Simulation summary

S incorporated on the Cl sublattice in Cs₂CaCl₂I₂ (space group No. 139) (site fraction 1/10) was studied in HSE06, where its unit-cell parameter a equals 5.525 Å, its c lattice constant equals 19.33 Å, its average distance from the dopant site to its 2 nearest neighbors equals 2.790 Å and its change in average atomic volume equals 0.385 %.
Within r2SCAN, Pt₁₂GaSn₃ (space group No. 123) is found to have a unit-cell parameter a of 4.000 Å and a c lattice constant of 15.96 Å.
Ta incorporated on the Zr sublattice in ZrNbCo₄ (space group No. 216) (site fraction 1/4) was studied in r2SCAN, where its unit-cell parameter a equals 6.839 Å, its average distance from the dopant site to its 16 nearest neighbors equals 2.835 Å and its change in average atomic volume equals -0.860 %.
KRh₂As₂ (space group No. 139) was studied in r2SCAN, where its unit-cell parameter a equals 3.997 Å, its c lattice constant equals 13.44 Å, its mass per unit volume equals 6.106 g/cm^3, its average distance from each atom to its closest neighbor equals 2.631 Å and its shortest nearest-neighbor distance equals 2.425 Å. Experimentally, KRh2As2 (I4/mmm) has a = 3.987 Å.